Relaxed structures from a DFT study of interstitial C in Sb2S3 (Pnma)

They can include metastable forms and reference structures, such as a clean host or a free molecule. Learned potentials proposed many of the starting structures, and made any amorphous part.

A periodic cell (CS36Sb24), relaxed in r2SCAN+rVV10 with forces of up to 0.19 eV/Å left:
61
Lattice="0 0 -11.2231 0 -11.4668 0 -11.522 0 0" pbc="T T T"
Sb -7.668 -10.256 -11.164
Sb -3.863 -10.252 -11.167
Sb -0.014 -10.253 -11.175
Sb -9.536 -6.857 -10.381
Sb -1.966 -6.858 -10.394
Sb -5.75 -6.883 -10.327
S -9.635 -1.521 -10.263
S -1.939 -1.512 -10.252
S -5.794 -1.476 -10.231
S -1.889 -9.112 -9.373
S -5.752 -9.156 -9.323
S -9.621 -9.105 -9.341
Sb -0.025 -2.706 -9.068
Sb -7.7 -2.599 -8.987
Sb -3.869 -2.589 -8.982
S -11.518 -6.121 -8.663
S -7.681 -6.242 -8.567
S -3.807 -6.245 -8.575
S -0.002 -0.709 -7.561
S -7.702 -0.561 -7.47
S -3.844 -0.554 -7.471
Sb -11.501 -8.149 -7.259
Sb -7.683 -8.327 -7.109
Sb -3.795 -8.32 -7.101
S -9.588 -3.544 -6.704
S -5.763 -3.455 -6.692
S -1.932 -3.539 -6.71
S -9.618 -7.221 -5.828
S -5.734 -7.237 -5.846
S -1.874 -7.214 -5.805
Sb -9.608 -1.245 -5.777
Sb -1.938 -1.244 -5.779
Sb -5.779 -1.206 -5.683
S -0.01 -10.26 -5.442
Sb -11.512 -4.569 -4.915
Sb -7.671 -4.584 -4.929
Sb -3.837 -4.586 -4.919
S -7.755 -10.029 -4.495
S -3.822 -10.039 -4.472
C -0.032 -9.55 -3.985
S -7.67 -2.308 -3.96
S -3.852 -2.305 -3.958
S -0.007 -2.311 -3.923
Sb -5.791 -8.932 -3.338
Sb -1.942 -8.762 -3.187
S -9.58 -5.206 -3.168
S -5.751 -5.235 -3.154
S -1.934 -5.196 -3.161
Sb -9.637 -8.783 -3.143
S -9.605 -10.864 -1.692
S -5.771 -10.906 -1.678
S -1.908 -10.843 -1.701
Sb -9.575 -3.189 -1.652
Sb -1.915 -3.173 -1.669
Sb -5.744 -3.236 -1.639
S -11.503 -7.972 -0.914
S -7.63 -7.959 -0.824
S -3.89 -7.96 -0.832
S -11.506 -4.314 -0.442
S -7.666 -4.333 -0.369
S -3.818 -4.316 -0.367

A periodic cell (CS36Sb24, charge +1, atomic moments summing to 0.5 μB), relaxed in r2SCAN+rVV10 with forces of up to 0.36 eV/Å left:
61
Lattice="0 0 -11.2231 0 -11.4668 0 -11.522 0 0" pbc="T T T"
Sb -9.6 -6.877 -10.55
Sb -5.76 -6.887 -10.53
Sb -1.913 -6.902 -10.545
S -9.721 -1.367 -10.165
S -1.951 -1.401 -10.247
S -5.774 -1.452 -10.095
S -9.59 -9.145 -9.572
S -1.91 -9.157 -9.545
S -5.771 -9.145 -9.523
Sb -0.041 -2.563 -9.069
Sb -3.846 -2.532 -8.888
S -11.491 -6.221 -8.807
S -7.698 -6.201 -8.793
S -3.826 -6.231 -8.796
Sb -7.679 -2.561 -8.766
S -7.821 -0.463 -7.393
S -3.814 -0.466 -7.41
Sb -3.814 -8.251 -7.291
Sb -11.446 -8.227 -7.271
Sb -7.679 -8.217 -7.273
S -0.1 -0.614 -7.349
S -5.891 -3.321 -6.799
S -9.644 -3.469 -6.52
S -2.216 -3.465 -6.238
S -9.576 -7.107 -5.97
S -5.738 -7.125 -6.027
S -1.856 -7.145 -6.025
Sb -5.871 -1.096 -5.711
Sb -9.709 -1.163 -5.576
Sb -1.99 -0.961 -5.618
C -3.365 -3.693 -4.984
Sb -7.679 -4.445 -4.935
Sb -11.459 -4.574 -4.668
S -7.703 -9.987 -4.643
S -3.847 -10.014 -4.631
S -0.007 -9.985 -4.627
Sb -3.744 -5.688 -4.26
S -3.884 -2.366 -4.046
S -7.654 -2.208 -3.904
S -0.033 -2.263 -3.788
Sb -9.611 -8.89 -3.345
Sb -5.786 -8.948 -3.35
Sb -1.929 -8.926 -3.344
S -9.523 -5.106 -3.056
S -5.799 -5.183 -2.942
S -1.716 -5.323 -2.752
S -5.756 -10.952 -1.827
S -9.593 -10.929 -1.841
S -1.936 -10.94 -1.831
Sb -9.539 -3.017 -1.557
Sb -5.712 -3.099 -1.47
Sb -1.931 -3.09 -1.492
S -7.662 -8.027 -1.084
S -3.847 -8.014 -1.057
S -0.002 -8.023 -1.101
S -7.643 -4.195 -0.305
S -11.457 -4.145 -0.286
S -3.816 -4.237 -0.221
Sb -11.505 -10.276 -0.083
Sb -7.685 -10.274 -0.075
Sb -3.833 -10.275 -0.066

A periodic cell (CS36Sb24, charge +4), relaxed in HSE06:
61
Lattice="0 0 -11.2231 0 -11.4668 0 -11.522 0 0" pbc="T T T"
Sb -7.75 -10.211 -11.141
Sb -2.03 -6.54 -10.739
Sb -9.748 -6.966 -10.553
Sb -5.872 -6.936 -10.548
S -5.763 -1.522 -10.109
S -9.552 -1.572 -10.032
S -2.07 -1.209 -10.01
S -9.651 -9.231 -9.58
S -5.856 -9.179 -9.572
S -1.992 -9.836 -9.147
C -2.51 -11.416 -8.919
S -3.776 -6.418 -8.897
S -0.203 -6.446 -8.899
Sb -3.93 -2.69 -8.858
S -7.772 -6.262 -8.836
Sb -7.609 -2.64 -8.849
Sb -11.306 -2.659 -8.524
S -3.624 -0.377 -7.699
S -7.656 -0.558 -7.35
Sb -7.719 -8.193 -7.289
S -11.478 -0.538 -7.288
Sb -3.87 -8.302 -7.117
Sb -0.034 -8.312 -7.098
S -9.636 -3.349 -6.672
S -5.598 -3.317 -6.654
S -1.897 -3.41 -6.524
S -1.94 -7.153 -5.954
S -9.674 -7.108 -6.016
S -5.797 -7.103 -6.023
Sb -9.553 -1.04 -5.693
Sb -5.926 -1.214 -5.469
Sb -1.771 -1.259 -5.348
Sb -3.749 -4.528 -4.87
Sb -11.428 -4.57 -4.82
S -0.042 -9.973 -4.657
S -3.911 -9.922 -4.66
Sb -7.578 -4.621 -4.652
S -7.754 -9.959 -4.588
S -11.491 -2.259 -3.865
S -7.612 -2.227 -3.941
S -3.791 -2.321 -3.793
Sb -5.83 -8.852 -3.398
Sb -1.981 -8.89 -3.394
Sb -9.658 -8.92 -3.321
S -1.85 -5.177 -3.114
S -9.519 -5.016 -3.079
S -5.734 -5.151 -3.043
S -1.977 -10.953 -1.94
S -5.786 -10.895 -1.923
S -9.692 -10.932 -1.84
Sb -1.863 -3.143 -1.728
Sb -5.756 -3.123 -1.483
Sb -9.549 -3.047 -1.276
S -7.742 -8.053 -1.053
S -3.803 -7.982 -1.039
S -0.21 -8.087 -0.916
Sb -3.97 -10.321 -0.35
S -7.643 -4.288 -0.255
S -11.504 -4.201 -0.31
S -3.763 -4.134 -0.311
Sb -0.021 -10.409 -0.184

A periodic cell (CS36Sb24, charge +3, net moment 1 μB), relaxed in HSE06:
61
Lattice="0 0 -11.2231 0 -11.4668 0 -11.522 0 0" pbc="T T T"
Sb -7.74 -10.217 -11.139
Sb -9.75 -6.98 -10.575
Sb -5.883 -6.935 -10.53
Sb -2.046 -6.755 -10.471
S -5.779 -1.519 -10.112
S -9.553 -1.58 -10.039
S -2.079 -1.178 -10.042
S -9.662 -9.23 -9.574
S -5.827 -9.175 -9.56
S -1.956 -9.818 -9.148
C -2.491 -11.393 -8.928
Sb -7.612 -2.656 -8.85
Sb -3.924 -2.667 -8.883
S -7.763 -6.271 -8.833
S -3.897 -6.27 -8.768
S -0.108 -6.34 -8.809
Sb -11.316 -2.65 -8.537
S -3.61 -0.362 -7.71
S -7.67 -0.561 -7.37
Sb -7.714 -8.202 -7.264
S -11.486 -0.533 -7.292
Sb -0.009 -8.256 -7.105
Sb -3.891 -8.222 -7.138
S -9.653 -3.348 -6.69
S -5.586 -3.292 -6.678
S -1.897 -3.399 -6.51
S -9.631 -7.114 -5.973
S -5.827 -7.11 -5.971
S -1.929 -7.124 -5.951
Sb -9.559 -1.029 -5.696
Sb -5.941 -1.186 -5.492
Sb -1.78 -1.237 -5.336
Sb -3.749 -4.518 -4.872
Sb -11.443 -4.563 -4.836
Sb -7.576 -4.611 -4.668
S -7.753 -10.025 -4.626
S -0.043 -9.974 -4.649
S -3.905 -9.912 -4.647
S -7.618 -2.214 -3.967
S -11.495 -2.259 -3.867
S -3.793 -2.314 -3.796
Sb -5.831 -8.885 -3.38
Sb -1.994 -8.879 -3.364
Sb -9.651 -8.963 -3.332
S -1.859 -5.194 -3.133
S -9.511 -5.013 -3.094
S -5.744 -5.136 -3.05
S -1.97 -10.964 -1.963
S -5.828 -10.948 -1.921
S -9.64 -10.981 -1.846
Sb -1.871 -3.204 -1.686
Sb -5.746 -3.114 -1.473
Sb -9.555 -3.062 -1.284
S -3.905 -8.016 -1.199
S -7.741 -8.053 -1.034
S -0.093 -8.106 -1.029
Sb -3.978 -10.293 -0.398
S -11.49 -4.25 -0.323
S -7.637 -4.288 -0.254
S -3.786 -4.178 -0.311
Sb -11.517 -10.394 -0.234

A periodic cell (CS36Sb24, charge +2), relaxed in HSE06 with forces of up to 0.14 eV/Å left:
61
Lattice="0 0 -11.2231 0 -11.4668 0 -11.522 0 0" pbc="T T T"
C -3.858 -9.357 -10.808
Sb -9.644 -6.983 -10.513
Sb -5.775 -6.786 -10.506
Sb -1.984 -6.766 -10.492
S -9.606 -1.427 -10.084
S -5.793 -1.449 -10.018
S -1.906 -1.438 -10.018
S -5.381 -9.194 -9.784
S -2.337 -9.196 -9.796
S -9.629 -9.235 -9.534
S -7.629 -6.418 -8.76
S -0.093 -6.422 -8.763
Sb -11.486 -2.504 -8.783
Sb -7.723 -2.507 -8.785
Sb -3.842 -2.527 -8.757
S -3.855 -6.214 -8.723
S -11.486 -0.545 -7.242
S -7.693 -0.545 -7.241
S -3.832 -0.543 -7.247
Sb -7.66 -8.323 -7.123
Sb -0.013 -8.33 -7.118
Sb -3.834 -8.197 -7.135
S -9.578 -3.43 -6.476
S -5.749 -3.424 -6.505
S -1.892 -3.419 -6.509
S -9.596 -7.198 -6.023
S -1.896 -7.153 -5.895
S -5.771 -7.147 -5.907
Sb -9.584 -1.184 -5.518
Sb -5.743 -1.187 -5.524
Sb -1.905 -1.186 -5.52
Sb -11.488 -4.532 -4.755
Sb -3.804 -4.517 -4.781
Sb -7.642 -4.535 -4.749
S -3.874 -9.941 -4.589
S -7.714 -9.904 -4.526
S -0.02 -9.898 -4.523
S -11.515 -2.311 -3.761
S -3.817 -2.286 -3.795
S -7.649 -2.318 -3.748
Sb -5.773 -8.834 -3.354
Sb -1.977 -8.832 -3.353
Sb -9.631 -8.828 -3.23
S -9.575 -5.213 -3.032
S -5.71 -5.188 -3.03
S -1.903 -5.193 -3.037
S -5.868 -10.957 -1.931
S -1.863 -10.961 -1.947
S -9.619 -10.896 -1.764
Sb -9.57 -3.238 -1.502
Sb -5.733 -3.221 -1.503
Sb -1.876 -3.24 -1.495
S -7.687 -8.031 -0.99
S -0.029 -8.031 -1.004
S -3.86 -8.121 -0.877
Sb -3.87 -11.411 -0.518
S -11.495 -4.298 -0.221
S -7.637 -4.277 -0.226
S -3.807 -4.281 -0.216
Sb -7.735 -10.297 -0.06
Sb -0.017 -10.297 -0.08

A periodic cell (CS36Sb24, charge +1, net moment 1 μB), relaxed in HSE06 with forces of up to 0.16 eV/Å left:
61
Lattice="0 0 -11.2231 0 -11.4668 0 -11.522 0 0" pbc="T T T"
Sb -9.557 -6.869 -10.488
Sb -5.734 -6.896 -10.485
Sb -1.872 -6.879 -10.487
S -6.091 -1.394 -10.196
S -9.745 -1.371 -10.144
S -1.886 -1.35 -10.019
S -9.593 -9.103 -9.494
S -5.745 -9.122 -9.495
S -1.889 -9.119 -9.516
Sb -4.592 -3.175 -9.328
Sb -7.902 -2.542 -8.999
Sb 0 -2.566 -8.851
C -3.193 -1.607 -8.936
S -3.786 -6.273 -8.741
S -11.504 -6.209 -8.749
S -7.653 -6.225 -8.746
S -3.575 -0.557 -7.642
S -11.507 -0.568 -7.306
S -7.776 -0.591 -7.34
Sb -11.482 -8.182 -7.213
Sb -7.645 -8.206 -7.222
Sb -3.795 -8.235 -7.179
S -5.749 -3.468 -6.577
S -1.917 -3.472 -6.545
S -9.63 -3.435 -6.489
S -5.718 -7.157 -5.945
S -9.557 -7.135 -5.944
S -1.887 -7.149 -5.922
Sb -5.889 -1.25 -5.626
Sb -1.916 -1.203 -5.64
Sb -9.639 -1.125 -5.632
Sb -0.014 -4.532 -4.87
Sb -7.686 -4.566 -4.84
Sb -3.826 -4.541 -4.821
S -7.679 -10.016 -4.574
S -3.846 -10.017 -4.578
S -0.005 -10.002 -4.563
S -7.587 -2.251 -3.92
S -3.872 -2.303 -3.823
S -0.044 -2.291 -3.842
Sb -9.602 -8.941 -3.307
Sb -5.76 -8.945 -3.33
Sb -1.929 -8.94 -3.322
S -5.769 -5.178 -3.068
S -9.561 -5.1 -3.109
S -1.937 -5.132 -3.042
S -9.584 -10.893 -1.758
S -5.758 -10.901 -1.753
S -1.919 -10.896 -1.753
Sb -5.826 -3.121 -1.71
Sb -1.826 -3.044 -1.743
Sb -9.594 -3.144 -1.559
S -11.496 -7.973 -1.031
S -7.661 -7.969 -1.011
S -3.832 -8 -1.012
S -11.51 -4.15 -0.333
S -7.707 -4.228 -0.317
S -3.828 -4.09 -0.341
Sb -11.519 -10.193 -0.021
Sb -7.685 -10.212 -0.044
Sb -3.84 -10.229 -0.038

A periodic cell (CS36Sb24), relaxed in HSE06 with forces of up to 0.17 eV/Å left:
61
Lattice="0 0 -11.2231 0 -11.4668 0 -11.522 0 0" pbc="T T T"
Sb -0.034 -10.229 -11.168
Sb -3.88 -10.258 -11.035
Sb -9.733 -6.893 -10.404
Sb -2.216 -6.939 -10.421
Sb -5.854 -6.96 -10.269
S -9.609 -1.458 -10.141
S -5.788 -1.473 -10.138
S -1.916 -1.479 -10.137
S -9.619 -9.162 -9.482
S -5.772 -9.21 -9.345
S -1.88 -9.125 -9.325
Sb -7.699 -2.544 -8.89
Sb -3.851 -2.531 -8.891
Sb 0 -2.544 -8.887
S -7.703 -6.305 -8.653
S -3.91 -6.254 -8.59
S -11.416 -6.203 -8.617
S -7.679 -0.567 -7.356
S -3.84 -0.555 -7.363
S 0.001 -0.562 -7.36
Sb -11.455 -8.205 -7.203
Sb -7.669 -8.297 -7.063
Sb -3.807 -8.294 -7.108
S -9.583 -3.435 -6.586
S -5.74 -3.438 -6.592
S -1.912 -3.44 -6.596
S -5.742 -7.205 -5.875
S -1.864 -7.229 -5.865
S -9.52 -7.199 -5.812
Sb -9.593 -1.185 -5.613
Sb -5.77 -1.197 -5.624
Sb -1.918 -1.194 -5.64
Sb -7.702 -4.536 -4.853
Sb -11.505 -4.529 -4.839
Sb -3.831 -4.523 -4.847
S -3.873 -10.034 -4.575
S -11.501 -10.114 -4.504
S -7.797 -10.131 -4.532
S -11.508 -2.284 -3.877
S -7.674 -2.287 -3.883
S -3.833 -2.29 -3.872
Sb -1.922 -9.06 -3.34
Sb -9.615 -8.983 -3.266
Sb -5.805 -8.961 -3.298
S -9.583 -5.17 -3.107
S -5.758 -5.161 -3.119
S -1.871 -5.137 -3.122
S -3.794 -7.605 -1.929
S -9.612 -10.937 -1.68
S -2.021 -10.862 -1.645
S -5.662 -10.832 -1.65
Sb -9.569 -3.204 -1.559
Sb -5.738 -3.214 -1.558
Sb -1.88 -3.192 -1.555
S -7.636 -8.028 -0.969
S -0.076 -8.02 -0.959
C -3.721 -8.141 -0.389
S -11.474 -4.277 -0.316
S -7.646 -4.299 -0.31
S -3.802 -4.285 -0.311
Sb -7.723 -10.269 -0.015

A periodic cell (CS36Sb24, charge -1, net moment 1 μB), relaxed in HSE06 with forces of up to 0.23 eV/Å left:
61
Lattice="0 0 -11.2231 0 -11.4668 0 -11.522 0 0" pbc="T T T"
Sb -7.694 -10.244 -11.213
Sb -0.008 -10.238 -11.203
Sb -3.853 -10.232 -11.002
Sb -2.113 -7.023 -10.475
Sb -5.578 -7.029 -10.431
Sb -9.59 -6.854 -10.267
S -9.627 -1.479 -10.134
S -5.806 -1.495 -10.14
S -1.932 -1.496 -10.14
S -9.6 -9.164 -9.458
S -5.788 -9.175 -9.278
S -1.863 -9.16 -9.295
Sb -7.714 -2.571 -8.89
Sb -0.018 -2.561 -8.881
Sb -3.866 -2.544 -8.892
S -7.722 -6.251 -8.619
S -11.428 -6.224 -8.606
S -3.827 -6.244 -8.611
S -7.691 -0.578 -7.377
S -3.859 -0.557 -7.377
S -0.026 -0.565 -7.376
Sb -3.811 -8.255 -7.121
Sb -11.466 -8.204 -7.142
Sb -7.678 -8.229 -7.124
S -9.603 -3.43 -6.598
S -5.758 -3.432 -6.597
S -1.935 -3.431 -6.6
S -5.75 -7.178 -5.881
S -1.87 -7.184 -5.864
S -9.564 -7.216 -5.751
Sb -9.621 -1.167 -5.616
Sb -5.8 -1.182 -5.638
Sb -1.938 -1.181 -5.644
Sb -11.503 -4.529 -4.855
Sb -7.711 -4.533 -4.866
Sb -3.842 -4.522 -4.85
S -3.857 -10.018 -4.556
S -11.463 -10.179 -4.524
S -7.792 -10.196 -4.543
S -7.695 -2.278 -3.9
S -3.849 -2.286 -3.878
S -0.005 -2.278 -3.896
Sb -9.609 -9.039 -3.339
Sb -5.787 -8.979 -3.27
Sb -1.916 -9.001 -3.279
S -9.6 -5.153 -3.117
S -5.791 -5.141 -3.137
S -1.885 -5.136 -3.129
S -3.844 -7.638 -1.944
S -9.597 -10.949 -1.653
S -2.042 -10.853 -1.623
S -5.646 -10.843 -1.622
Sb -9.593 -3.188 -1.564
Sb -5.759 -3.201 -1.566
Sb -1.895 -3.194 -1.562
S -7.574 -8.023 -0.953
S -0.1 -8.031 -0.974
C -3.827 -8.115 -0.318
S -11.495 -4.283 -0.33
S -7.678 -4.287 -0.333
S -3.827 -4.291 -0.329

A periodic cell (CS36Sb24, charge -2), relaxed in HSE06 with forces of up to 0.23 eV/Å left:
61
Lattice="0 0 -11.2231 0 -11.4668 0 -11.522 0 0" pbc="T T T"
Sb -7.685 -10.237 -11.194
Sb 0 -10.245 -11.208
Sb -3.837 -10.206 -10.982
Sb -5.531 -7.055 -10.502
Sb -2.11 -7.064 -10.525
Sb -9.586 -6.836 -10.204
S -9.627 -1.502 -10.126
S -5.807 -1.517 -10.14
S -1.93 -1.513 -10.141
S -9.593 -9.162 -9.429
S -5.82 -9.152 -9.252
S -1.845 -9.155 -9.258
Sb -7.715 -2.596 -8.879
Sb -3.865 -2.554 -8.892
Sb -0.018 -2.582 -8.872
S -11.422 -6.209 -8.573
S -7.749 -6.212 -8.568
S -3.828 -6.242 -8.63
S -7.686 -0.59 -7.39
S -3.859 -0.562 -7.384
S -0.032 -0.572 -7.388
Sb -11.478 -8.194 -7.116
Sb -7.678 -8.201 -7.122
Sb -3.814 -8.224 -7.137
S -9.6 -3.431 -6.609
S -5.759 -3.431 -6.601
S -1.936 -3.424 -6.6
S -5.747 -7.162 -5.867
S -1.891 -7.146 -5.872
S -9.583 -7.222 -5.708
Sb -5.812 -1.176 -5.641
Sb -1.933 -1.167 -5.648
Sb -9.624 -1.133 -5.607
Sb -11.488 -4.525 -4.878
Sb -7.717 -4.533 -4.89
Sb -3.841 -4.522 -4.846
S -11.433 -10.253 -4.591
S -7.806 -10.276 -4.588
S -3.86 -10.003 -4.535
S -7.693 -2.278 -3.914
S -3.847 -2.281 -3.879
S -0.005 -2.276 -3.906
Sb -9.614 -9.12 -3.416
Sb -1.937 -8.946 -3.258
Sb -5.782 -8.946 -3.236
S -9.599 -5.142 -3.128
S -5.797 -5.133 -3.148
S -1.88 -5.133 -3.136
S -3.858 -7.659 -1.973
S -9.605 -10.976 -1.631
S -5.631 -10.826 -1.597
S -2.047 -10.824 -1.607
Sb -9.591 -3.181 -1.57
Sb -5.759 -3.198 -1.573
Sb -1.891 -3.192 -1.573
S -7.585 -8.033 -0.943
S -0.083 -8.031 -0.946
C -3.831 -8.108 -0.289
S -11.493 -4.286 -0.345
S -7.681 -4.286 -0.348
S -3.826 -4.294 -0.344

A periodic cell (CS36Sb24, net moment 2 μB), relaxed in HSE06 with forces of up to 0.11 eV/Å left:
61
Lattice="0 0 -11.2231 0 -11.4668 0 -11.522 0 0" pbc="T T T"
Sb -7.707 -10.257 -11.195
Sb -0.022 -10.257 -11.208
Sb -3.859 -10.186 -11.051
Sb -5.66 -7.008 -10.376
Sb -2.072 -7.017 -10.382
Sb -9.619 -6.884 -10.355
S -9.614 -1.464 -10.138
S -5.771 -1.473 -10.144
S -1.935 -1.471 -10.147
S -9.604 -9.163 -9.463
S -5.795 -9.197 -9.302
S -1.902 -9.199 -9.297
Sb -7.692 -2.542 -8.886
Sb -3.851 -2.54 -8.889
Sb -0.01 -2.538 -8.893
S -7.711 -6.258 -8.653
S -11.484 -6.252 -8.649
S -3.855 -6.275 -8.583
S -7.675 -0.562 -7.363
S -3.843 -0.563 -7.362
S -0.011 -0.558 -7.362
Sb -11.482 -8.234 -7.151
Sb -3.834 -8.298 -7.099
Sb -7.693 -8.237 -7.149
S -9.596 -3.431 -6.604
S -5.748 -3.439 -6.597
S -1.915 -3.439 -6.595
S -5.768 -7.217 -5.856
S -1.886 -7.215 -5.863
S -9.586 -7.199 -5.815
Sb -9.607 -1.184 -5.622
Sb -5.773 -1.198 -5.628
Sb -1.923 -1.194 -5.633
Sb -11.487 -4.531 -4.851
Sb -7.687 -4.536 -4.852
Sb -3.824 -4.524 -4.86
S -11.476 -10.141 -4.518
S -7.777 -10.148 -4.517
S -3.864 -10.046 -4.546
S -11.508 -2.285 -3.885
S -7.683 -2.285 -3.89
S -3.834 -2.294 -3.876
Sb -9.624 -8.994 -3.297
Sb -5.819 -8.998 -3.308
Sb -1.909 -8.985 -3.331
S -9.584 -5.169 -3.113
S -5.777 -5.152 -3.133
S -1.876 -5.155 -3.128
S -3.866 -7.531 -1.924
S -9.617 -10.929 -1.668
S -5.661 -10.843 -1.633
S -2.036 -10.828 -1.641
Sb -9.573 -3.205 -1.562
Sb -5.739 -3.214 -1.556
Sb -1.887 -3.211 -1.564
S -7.602 -8.03 -0.944
S -0.091 -8.017 -0.935
C -3.849 -8.049 -0.357
S -11.487 -4.284 -0.318
S -7.653 -4.292 -0.316
S -3.809 -4.31 -0.319

A periodic cell (CS36Sb24), relaxed in HSE06 with forces of up to 0.21 eV/Å left:
61
Lattice="0 0 -11.2231 0 -11.4668 0 -11.522 0 0" pbc="T T T"
Sb -0.04 -10.229 -11.156
Sb -3.885 -10.269 -11.034
Sb -9.772 -6.895 -10.401
Sb -2.251 -6.948 -10.434
Sb -5.922 -6.947 -10.279
S -9.602 -1.455 -10.129
S -5.781 -1.477 -10.136
S -1.914 -1.479 -10.137
S -9.622 -9.169 -9.495
S -5.779 -9.213 -9.387
S -1.878 -9.125 -9.318
Sb -11.52 -2.541 -8.881
Sb -7.692 -2.544 -8.876
Sb -3.846 -2.534 -8.887
S -7.714 -6.313 -8.651
S -3.941 -6.256 -8.611
S -11.396 -6.195 -8.605
S -7.667 -0.561 -7.352
S -3.836 -0.552 -7.364
S 0 -0.556 -7.355
Sb -11.459 -8.199 -7.198
Sb -3.81 -8.282 -7.123
Sb -7.673 -8.311 -7.035
S -9.578 -3.424 -6.589
S -5.732 -3.436 -6.586
S -1.909 -3.438 -6.589
S -5.745 -7.202 -5.873
S -1.869 -7.206 -5.892
S -9.512 -7.196 -5.805
Sb -9.588 -1.183 -5.598
Sb -5.763 -1.194 -5.625
Sb -1.913 -1.19 -5.644
Sb -11.496 -4.526 -4.831
Sb -7.699 -4.527 -4.849
Sb -3.827 -4.516 -4.846
S -3.872 -10.036 -4.581
S -11.506 -10.1 -4.519
S -7.797 -10.128 -4.535
S -11.498 -2.279 -3.876
S -7.671 -2.277 -3.881
S -3.828 -2.291 -3.861
Sb -1.926 -9.076 -3.331
Sb -9.62 -8.986 -3.251
Sb -5.806 -8.961 -3.296
S -9.577 -5.166 -3.103
S -5.762 -5.159 -3.12
S -1.855 -5.135 -3.122
S -3.795 -7.593 -1.933
S -9.624 -10.951 -1.688
S -2.011 -10.88 -1.654
S -5.654 -10.844 -1.655
Sb -5.732 -3.215 -1.554
Sb -1.874 -3.192 -1.55
Sb -9.561 -3.204 -1.546
S -7.644 -8.04 -0.992
S -0.075 -8.023 -0.954
C -3.683 -8.162 -0.405
S -11.466 -4.28 -0.309
S -7.64 -4.304 -0.304
S -3.795 -4.291 -0.314
Sb -7.725 -10.274 -0.026

A periodic cell (CS36Sb24, charge +4), relaxed in DD-RSH-CAM with forces of up to 0.15 eV/Å left:
61
Lattice="0 0 -11.2231 0 -11.4668 0 -11.522 0 0" pbc="T T T"
Sb -7.754 -10.222 -11.164
Sb -2.027 -6.533 -10.736
Sb -9.739 -6.969 -10.552
Sb -5.881 -6.942 -10.544
S -5.766 -1.521 -10.122
S -9.554 -1.569 -10.044
S -2.047 -1.215 -9.998
S -9.659 -9.237 -9.578
S -5.851 -9.187 -9.569
S -1.989 -9.832 -9.152
C -2.5 -11.416 -8.917
S -3.78 -6.416 -8.897
S -0.207 -6.449 -8.896
Sb -3.936 -2.687 -8.863
Sb -7.611 -2.639 -8.854
S -7.773 -6.249 -8.83
Sb -11.307 -2.65 -8.526
S -3.619 -0.37 -7.699
S -7.663 -0.567 -7.354
Sb -7.721 -8.199 -7.298
S -11.474 -0.523 -7.289
Sb -3.874 -8.305 -7.111
Sb -0.031 -8.317 -7.09
S -9.629 -3.357 -6.661
S -5.6 -3.328 -6.653
S -1.893 -3.403 -6.542
S -9.67 -7.109 -6.007
S -5.803 -7.108 -6.011
S -1.941 -7.154 -5.948
Sb -9.553 -1.043 -5.678
Sb -5.923 -1.211 -5.478
Sb -1.76 -1.245 -5.365
Sb -3.749 -4.538 -4.856
Sb -11.426 -4.573 -4.829
S -0.049 -9.971 -4.654
S -3.915 -9.923 -4.661
Sb -7.572 -4.62 -4.661
S -7.755 -9.958 -4.597
S -11.491 -2.259 -3.866
S -7.61 -2.221 -3.936
S -3.792 -2.316 -3.799
Sb -1.987 -8.895 -3.379
Sb -5.833 -8.847 -3.403
Sb -9.659 -8.923 -3.32
S -1.849 -5.19 -3.105
S -9.515 -5.004 -3.084
S -5.728 -5.152 -3.038
S -1.977 -10.97 -1.94
S -5.799 -10.899 -1.929
S -9.686 -10.941 -1.839
Sb -1.865 -3.137 -1.744
Sb -5.752 -3.118 -1.481
Sb -9.55 -3.043 -1.27
S -7.748 -8.052 -1.064
S -3.816 -7.973 -1.035
S -0.202 -8.081 -0.924
Sb -3.979 -10.325 -0.345
S -7.641 -4.288 -0.253
S -11.511 -4.196 -0.301
S -3.753 -4.128 -0.296
Sb -0.024 -10.408 -0.178

A periodic cell (CS36Sb24, charge +3, net moment 1 μB), relaxed in DD-RSH-CAM:
61
Lattice="0 0 -11.2231 0 -11.4668 0 -11.522 0 0" pbc="T T T"
Sb -7.741 -10.224 -11.146
Sb -9.749 -6.98 -10.575
Sb -5.883 -6.935 -10.532
Sb -2.047 -6.74 -10.481
S -5.779 -1.516 -10.116
S -9.556 -1.581 -10.041
S -2.071 -1.17 -10.039
S -9.664 -9.234 -9.574
S -5.828 -9.179 -9.562
S -1.951 -9.813 -9.15
C -2.484 -11.387 -8.928
Sb -3.921 -2.666 -8.888
S -7.765 -6.27 -8.832
S -3.896 -6.273 -8.77
S -0.113 -6.344 -8.81
Sb -7.613 -2.661 -8.85
Sb -11.325 -2.654 -8.54
S -3.601 -0.352 -7.712
S -7.671 -0.561 -7.372
Sb -7.713 -8.206 -7.264
S -11.486 -0.533 -7.291
Sb -0.008 -8.264 -7.1
Sb -3.888 -8.23 -7.136
S -9.65 -3.354 -6.688
S -5.585 -3.296 -6.681
S -1.896 -3.403 -6.515
S -9.63 -7.113 -5.971
S -5.825 -7.11 -5.97
S -1.93 -7.126 -5.947
Sb -9.558 -1.034 -5.688
Sb -5.939 -1.184 -5.497
Sb -1.778 -1.236 -5.343
Sb -3.751 -4.521 -4.869
Sb -11.441 -4.562 -4.841
S -0.047 -9.975 -4.651
Sb -7.575 -4.609 -4.67
S -7.753 -10.024 -4.63
S -3.91 -9.91 -4.65
S -7.616 -2.208 -3.964
S -11.493 -2.257 -3.864
S -3.792 -2.312 -3.794
Sb -5.835 -8.877 -3.381
Sb -1.996 -8.876 -3.362
Sb -9.652 -8.96 -3.332
S -1.859 -5.197 -3.131
S -9.509 -5.012 -3.094
S -5.742 -5.137 -3.047
S -1.972 -10.966 -1.962
S -5.831 -10.947 -1.923
S -9.639 -10.984 -1.848
Sb -1.871 -3.2 -1.691
Sb -5.746 -3.111 -1.468
Sb -9.554 -3.06 -1.278
S -3.906 -8.011 -1.199
S -7.743 -8.053 -1.037
S -0.098 -8.106 -1.028
Sb -3.981 -10.293 -0.394
S -11.494 -4.253 -0.319
S -3.78 -4.18 -0.302
Sb -11.519 -10.396 -0.228
S -7.634 -4.292 -0.248
